formula; symmetry; case; experimental value; functional; remark; result
CoGaGe; F-43m; (110) surface, 5.9 Å film; -; HSE06; doubtful: it includes the strain energy of another functional's geometry; surface energy 1.35 J/m²
Ni2 Si2 Yb1; #139; -; -; r2SCAN; -; "lattice constant a 3.916 Å; lattice constant c 9.559 Å"
K2NiF4-type K2ZnF4; -; -; volume = 15.42 Å³/atom (diffraction); PBEsol; -; volume 15.3 Å³ per atom
Au1 Ga2 Mg11 Zn2; #1; closely spaced dopants; -; PBEsol; -; density of states within about 0.4 eV of the Fermi level 0.373 states/eV per atom
Ir2 La1 Zr2; #139; -; -; HSEsol; -; density of states within about 0.4 eV of the Fermi level 0.641 states/eV per atom
Ag3 Au8 Ga2(110) slab; #65; d_slab = 20.9 Å; -; HSE06; doubtful: it includes the strain energy of another functional's geometry; surface energy 0.68 J/m²
CaAuInGa; Cmc21; (010) surface, 10.5 Å film; -; PET-OMat-S (machine-learned potential); -; surface energy 0.56 J/m²
Sr2SbAsO6; C2/m; -; -; LDA; -; theoretical band gap 1.06 eV